Calculated properties

crystal & space group & system & theory & remark & result & experiment \\
\hline
SrCaMgPAs & Cmc2₁ & +1.2% biaxial strain in the (100) plane & HSE & - & unit cell dimension a 4.282 angstrom; length of lattice vector b 16.82 angstrom; unit cell dimension c 7.342 angstrom; ρ 3.240 g/cm3; average nearest-neighbor distance ⟨d_NN⟩ 2.768 angstrom; shortest center-to-vertex distance in the Mg coordination polyhedron 2.554 angstrom & - \\
C₁₆H₂₂Se₈ & P1̄ & - & LDA & doubtful: it includes the strain energy of another functional's geometry & ΔH_f 0.1 eV atom⁻¹ & - \\
MgLu₂SiO₆ & R3̄ & - & TASK & - & average electron effective mass 1.26 m_0 & - \\
Mg₂Ni & Fm3̄m & - & rVV10 & - & volume 19 A^3/atom & Mg2Ni (P6222): volume = 17.25 Å³/atom (diffraction) \\
PtAgCu2 & Pmm2 & - & EAM (force field) & - & volume 14 A^3/atom & - \\
DyRu₂BP & Cmcm & - & HISS & - & volume 15 A^3/atom & - \\
Mg₃Sc₄Al & P4/mmm & - & GGA-PBEsol & - & volume 22 A^3/atom & - \\
C₆H₁₁AuCl₂S₃ & P2₁2₁2₁ & +1% uniaxial strain along [001] & rVV10 & - & hole effective mass (harmonic mean over directions) 4.944 m_0; E_strain 0.062 meV atom⁻¹; axial stress under uniaxial loading (tensile positive) 0.163 GPa & - \\
Fr₂KInCl₆ & Fm3̄m & - & PET-MAD-S 1.6 (machine-learned potential) & - & lowest zone-center optical phonon frequency (negative if imaginary) 15.60 cm⁻¹ & - \\
Cs₂Te₃ & Cmc2₁ & - & r²SCAN & - & unit cell dimension a 8.710 angstrom; length of lattice vector b 12.34 angstrom; unit cell dimension c 8.753 angstrom; ρ 4.577 g/cm3; average nearest-neighbor distance ⟨d_NN⟩ 3.222 angstrom; shortest center-to-vertex distance in the Cs coordination polyhedron 3.841 angstrom & - \\
In₄Te₂SeS & R3m & +2.25% biaxial strain in the (0001) plane, other dimensions held & HSE06+D3 & - & average nearest-neighbor distance ⟨d_NN⟩ 2.732 angstrom; shortest center-to-vertex distance in the In coordination polyhedron 2.614 angstrom; distance from indium to the furthest atom in its first coordination sphere 2.823 angstrom & - \\
Ga₃Te₄ & C2/m & - & LDA & - & ΔH_f -0.2 eV atom⁻¹ & - \\
ScNi2Cd & Fm-3m & - & r²SCAN & - & mean density of states in a window of roughly ±0.2 eV centred on E_F 0.702 states/eV per atom; average v_F 4.779 10⁵ m/s; isotropic shear modulus μ (Hill approximation) 35.59 GPa; Hill-averaged Young's modulus 97.63 GPa; elastic constant C11 143.7 GPa; elastic constant C12 118.5 GPa & - \\
SrCaB4C4 & P4/mcc & - & HSE12 & - & theoretical bandgap energy 1.2 eV & - \\
LaGaN₂ & P3₁21 & -3.6% uniaxial strain along [0001], other dimensions held & mBJ & - & theoretical bandgap energy 3.5 eV & - \\
C₂₅H₂₃NS & C2 & - & PBEsol+D3 & doubtful & average electron effective mass 2.96 m_0 & - \\